crystal; space group; case; theory; theoretical min. direct gap [eV]; experimental value
Tl2S; R3; on the r2SCAN+rVV10 structure; PBE0; 2.08; band gap 1.12 eV (anti-CdI2-type superstructure, optical absorption)